{"formula": "Nb₂O₅", "sg": "C2/m", "xc": "vdW-DF-cx", "remark": "doubtful: it relaxed to a cell whose proportions differ from the given one's by over 8%", "average volume per atom [Å³ per atom]": 16.9, "experimental value": "Nb2O5 (C2/c): volume = 11.91 Å³/atom (diffraction)"}
{"formula": "CrB-type NiB", "case": "O(B), 8.33% O-doped", "xc": "DFT-r2SCAN", "DOS within ~0.4 eV of EF [states/eV per atom]": 0.358}
{"formula": "Am", "sg": "I4/mmm", "case": "Cᵢ⁰, 32-atom supercell", "xc": "DFT-PBEsol", "displacement d_max of the most displaced host atom [Å]": 0.154}
{"formula": "TaPd₂", "sg": "I4/mmm", "xc": "optB88-vdW", "average volume per atom [Å³ per atom]": 16.2, "experimental value": "TaPd2 (Immm): volume = 15.36 Å³/atom (diffraction)"}
{"formula": "NdZnAsO (101) surface", "sg": "P4/nmm", "case": "3.6 Å thick film", "xc": "PBEsol+SOC", "net magnetic moment μ [μB per atom]": 0.74}
{"formula": "CsHg₂GaSe₄ (100) surface", "sg": "I222", "case": "13.3 Å thick film", "xc": "DFT (LDA)", "E_vac − E_CBM [eV]": 3.44}
{"formula": "Mn₄AlGe", "sg": "Pmc2₁", "case": "Mn(Al)⁰, relative to the pure elements, supercell of 24 atoms", "xc": "DFT-r2SCAN", "energy of formation [eV]": 1.32}
{"formula": "Ag₂Cu₃ (001) surface", "sg": "I4/mmm", "case": "8.7 Å thick film", "xc": "DFT-HSE06", "electron work function [eV]": 4.26}
{"formula": "ordered In₀.₆Ga₀.₄P", "sg": "Cm", "case": "Al(In) (site 1 of 3), 1 out of 9", "xc": "BEEF-vdW", "substitution energy E_sub [eV]": -0.88}
{"formula": "Rh₃NiB₂ (100) surface", "sg": "C2/m", "case": "5.5 Å thick film", "xc": "N12", "electron work function [eV]": 4.40}
{"formula": "CaNiO3", "sg": "R-3c", "case": "(11-20) surface, 10.6 Å film", "xc": "PET-OMAD-S (machine-learned potential)", "γ_surf [J m⁻²]": 0.97}
{"formula": "LaCu₂Zn₂", "sg": "I4/mmm", "case": "Vac(Zn)⁰, relative to the pure elements, supercell of 25 atoms", "xc": "r2SCAN+D3(BJ)", "energy of formation [eV]": 1.13}
{"formula": "Mo₃Sb", "sg": "Pm-3n", "xc": "DFT-r2SCAN", "Poisson's ratio (Voigt–Reuss–Hill average)": 0.308, "vL (polycrystal) [km/s]": 6.034, "polycrystalline shear wave velocity [km/s]": 3.178, "ΘD (elastic) [K]": 415.3}
{"formula": "Ti₃RuPd₄", "sg": "P4/mmm", "case": "Vac(Ti)⁰ (14-fold site), 32-atom supercell", "xc": "DFT-r2SCAN", "DOS within ~0.4 eV of EF [states/eV per atom]": 0.548}
{"formula": "Sr3Al2Si2", "sg": "Immm", "xc": "OFR2", "DOS within ~0.4 eV of EF [states/eV per atom]": 0.325}
{"formula": "A15 W₃Si", "xc": "PET-OMat-S (machine-learned potential)", "formation energy per atom [eV atom⁻¹]": -0.05}
{"formula": "Ni3Sn-type Ti₃In", "xc": "OFR2", "DOS within ~0.4 eV of EF [states/eV per atom]": 1.220}
{"formula": "MgZn₂O₃", "sg": "Pmn2₁", "case": "Mg(Zn)⁰ (site 2 of 2), 48-atom supercell", "xc": "mBEEF", "calculated maximum gap around the Fermi energy [eV]": 2.054, "calculated ε(lowest unoccupied) − ε(highest occupied) [eV]": 2.054, "experimental value": "MgZn2O3 (alloy, P63mc): band gap = 3.99 eV (film, optical transmission)"}
{"formula": "bixbyite In₂O₃", "case": "Sr(In) (site 2 of 2), 1 out of 16", "xc": "DFT-PBEsol", "substitution energy E_sub [eV]": -0.17}
{"formula": "YZnGa₂", "sg": "P4/mmm", "xc": "DFT-PBEsol", "DOS within ~0.4 eV of EF [states/eV per atom]": 0.340}
{"formula": "Mg₂In₇ (0001) surface", "sg": "P-31m", "case": "14.6 Å thick film", "xc": "DFT-HSE06", "remark": "doubtful: it includes the strain energy of another functional's geometry", "γ_surf [J m⁻²]": 0.50}
{"formula": "HfSbTe4", "sg": "C2/m", "case": "sheet, 1 layer", "xc": "rVV10", "formation energy per atom [eV atom⁻¹]": -0.24}
{"formula": "Ag4Zn2Ga5", "sg": "C2/m", "case": "(100) surface, 9.5 Å film", "xc": "MACE-MPA-0 (machine-learned potential)", "γ_surf [J m⁻²]": 0.49}
{"formula": "HfAgCuIn (110) surface", "sg": "F-43m", "case": "11.5 Å thick film", "xc": "DFT-r2SCAN", "electron work function [eV]": 4.55}